Calculated properties

We ran PET-OMAD-S (machine-learned potential) on zinc-blende GaAs in F-43m (at 3 GPa) and found that its cell volume per atom is 21.8 Å3/atom. When GaAs (F-43m) at ambient pressure is measured, the volume is 22.59 Å³/atom (diffraction).
When hcp Cd is calculated with GGA-PBEsol (remark: doubtful: the k-mesh, or the interpolation on it, may be too coarse), the cell volume per atom is 20.7 Å3/atom. Measurements on it find a volume of 21.59 Å³/atom (diffraction).
When cubic RhIn3 in Pm-3m is calculated with PET-OMAD-S (machine-learned potential), the cell volume per atom is 19.3 Å3/atom.
When 1T-LiTiS2 in P-3m1 is calculated with GGA-PBEsol, the cell volume per atom is 15.3 Å3/atom. Measurements on it find a volume of 16.03 Å³/atom (diffraction).
We ran GGA-PBE on cubic Nb3Ni in Pm-3m and found that its cell volume per atom is 16.4 Å3/atom.
We ran PET-OMAD-S (machine-learned potential) on LuAu2 in I4/mmm and found that its cell volume per atom is 19.4 Å3/atom.
We ran vdW-DF-C09 on cubic Sr2ClF3 in Pn-3m and found that its cell volume per atom is 19.6 Å3/atom.
We ran r²SCAN on D022 HfAl3 in I4/mmm and found that its cell volume per atom is 17.0 Å3/atom.
We ran WC on trigonal WAlC2 in P3m1 and found that its cell volume per atom is 12.5 Å3/atom.
We ran LDA on BInN2 in I-42d and found that its cell volume per atom is 9.3 Å3/atom.
We ran vdW-DF on wurtzite ZnS in P6_3mc (-3% strain applied along the [0001] axis) and found that its cell volume per atom is 21.4 Å3/atom. As measured, unstrained ZnS (P63mc) has a volume of 19.81 Å³/atom (diffraction).
We ran GGA-PBEsol on tetragonal TiAlN in I-4m2 and found that its cell volume per atom is 11.7 Å3/atom.
When cubic Li2PdGa in F-43m is calculated with rev-vdW-DF2, the cell volume per atom is 14.1 Å3/atom.
We ran PBE+SOC on AlB2-type YB2 and found that its cell volume per atom is 12.1 Å3/atom. As measured, it has a volume of 12.12 Å³/atom (diffraction).
We ran vdW-DF-cx on TiN and found that its cell volume per atom is 9.4 Å3/atom. Experiment gives TiN (Fm-3m) a volume of 9.51 Å³/atom (diffraction).
We ran GGA-PBEsol on cubic ReO3 (at a pressure of 20 GPa) and found that its cell volume per atom is 12.3 Å3/atom. Measurements on ReO3 (Pm-3m) at ambient pressure find a volume of 13.02 Å³/atom (diffraction).